{"formula": "orthorhombic Y2AgNiO5", "sg": "Pbcm, #57", "xc": "r2SCAN+U", "remark": "the magnetic order is undecided", "net spin moment [μ_B/atom]": 0.00}
{"formula": "triclinic La6VN", "sg": "P-1, #2", "xc": "r2SCAN", "remark": "the magnetic order is undecided", "net spin moment [μ_B/atom]": 0.24}
{"formula": "triclinic SrFe2SiO5", "sg": "P-1, #2", "xc": "r2SCAN+U", "mass per unit volume [g/cm³]": 4.53, "energy above the convex hull of competing phases [meV atom⁻¹]": 72}
{"formula": "orthorhombic TaRhCu", "sg": "Cmcm, #63", "case": "(001) surface", "xc": "r2SCAN", "WF [eV]": 4.86}
{"formula": "CuScTcS4", "sg": "Imm2", "xc": "r2SCAN", "maximum local magnetic moment [μB]": 1.39, "magnetization [T]": 0.00, "energy of the lowest non-ferromagnetic order relative to the ferromagnetic state [meV per magnetic atom]": -92}
{"formula": "tetragonal AgHgF2", "sg": "I4/mmm, #139", "xc": "HSE06", "theoretical band-gap energy [eV]": 0.72}
{"formula": "triclinic Rb3Li4TlCo6W4O22", "sg": "P1, #1", "xc": "r2SCAN+U", "cell volume per atom [Å³ per atom]": 16.2}
{"formula": "cubic RbSbO3", "sg": "Pn-3, #201", "xc": "r2SCAN", "formation energy from the elements [eV per atom]": -1.74}
{"formula": "orthorhombic La2GeTe4", "sg": "Pbam, #55", "xc": "r2SCAN+rVV10", "net spin moment [μ_B/atom]": 0.00}
{"formula": "Sc4ZrN2", "sg": "R3m", "xc": "r2SCAN", "mass per unit volume [g/cm³]": 4.18, "energy above the convex hull of competing phases [meV atom⁻¹]": 39, "E_coh [eV per atom]": 5.71, "total density of states (TDOS) at EF [per eV per atom]": 0.45}
{"formula": "monoclinic NbWS5", "sg": "P21, #4", "xc": "r2SCAN+rVV10", "net spin moment [μ_B/atom]": 0.00}
{"formula": "triclinic Ga2MoSe6", "sg": "P1, #1", "xc": "r2SCAN+rVV10", "cell volume per atom [Å³ per atom]": 24.7}
{"formula": "tetragonal CoTi2O4", "sg": "I41/a, #88", "xc": "r2SCAN+U", "net spin moment [μ_B/atom]": 0.14}
{"formula": "orthorhombic Cd3BeTe4", "sg": "Pmn21, #31", "xc": "HSE06", "net spin moment [μ_B/atom]": 0.00}
{"formula": "tetragonal KU2O6", "sg": "P4mm, #99", "xc": "r2SCAN+U", "theoretical minimum direct band gap [eV]": 1.50}
{"formula": "LiCr5Si8O24", "sg": "P-1", "xc": "r2SCAN+U+rVV10", "cell volume per atom [Å³ per atom]": 11.4}
{"formula": "ScNiCuAl", "sg": "F-43m", "xc": "r2SCAN", "cell volume per atom [Å³ per atom]": 14.1}
{"formula": "MgCN2", "sg": "Pnnm", "xc": "r2SCAN+rVV10", "K0 [GPa]": 99}
{"formula": "hexagonal CrAl4C4", "sg": "P63/mmc, #194", "xc": "r2SCAN", "theoretical band-gap energy [eV]": 0.00}
{"formula": "tetragonal ThFe4Ni8", "sg": "I4/mmm, #139", "xc": "r2SCAN", "cell volume per atom [Å³ per atom]": 12.4}
{"formula": "MnAuSi2", "sg": "Pmmn", "xc": "r2SCAN", "formation energy from the elements [eV per atom]": -0.13}
{"formula": "cubic Ni6GeO8", "sg": "Fm-3m, #225", "xc": "r2SCAN+U", "maximum local magnetic moment [μB]": 1.67, "magnetization [T]": 0.00, "energy of the lowest non-ferromagnetic order relative to the ferromagnetic state [meV per magnetic atom]": -98.5}
{"formula": "cubic Mo3Cr", "sg": "Pm-3n, #223", "xc": "r2SCAN", "cell volume per atom [Å³ per atom]": 14.9}
{"formula": "monoclinic BaLaMgF7", "sg": "P21/c, #14", "case": "spin-unpolarized", "xc": "r2SCAN+U", "theoretical band-gap energy [eV]": 7.09}
{"formula": "YAl(BO3)2", "sg": "R-3", "xc": "r2SCAN", "K0 [GPa]": 182}
{"formula": "triclinic Fe2AlVO6", "sg": "P1, #1", "xc": "r2SCAN+U", "formation energy from the elements [eV per atom]": -2.29}
{"formula": "orthorhombic MnCrOF2", "sg": "Ibca, #73", "xc": "r2SCAN+U", "formation energy from the elements [eV per atom]": -2.42}
{"formula": "tetragonal Ti2ReIr", "sg": "P4/mmm, #123", "xc": "r2SCAN", "G [GPa]": 120, "Young's modulus of elasticity [GPa]": 310}
{"formula": "orthorhombic Cu2O(SO4)", "sg": "Fddd, #70", "xc": "HSE06", "maximum local magnetic moment [μB]": 0.75, "magnetization [T]": 0.00, "energy of the lowest non-ferromagnetic order relative to the ferromagnetic state [meV per magnetic atom]": -6, "experiment": "Cu2O(SO4) (monoclinic dolerophanite, C2/m): ordered moment 0.86 μB (for Cu, 1.5 K, neutron powder diffraction); CuS0.5O2.5 (alloy, C2/m): saturation moment per atom 0.0575 μB (along b, 1.5 K, neutron diffraction)"}
{"formula": "monoclinic Co2CuGe3", "sg": "P21/c, #14", "xc": "r2SCAN", "maximum local magnetic moment [μB]": 0.52, "magnetization [T]": 0.11, "unsigned degree of spin polarisation at EF [%]": 32, "energy of the lowest non-ferromagnetic order relative to the ferromagnetic state [meV per magnetic atom]": 10}
{"formula": "cubic Ag2TaSbO6", "sg": "P23, #195", "xc": "r2SCAN+rVV10", "cell volume per atom [Å³ per atom]": 13.7}
{"formula": "tetragonal Tl5Te2I", "sg": "I4/mcm, #140", "xc": "r2SCAN+rVV10", "K0 [GPa]": 23}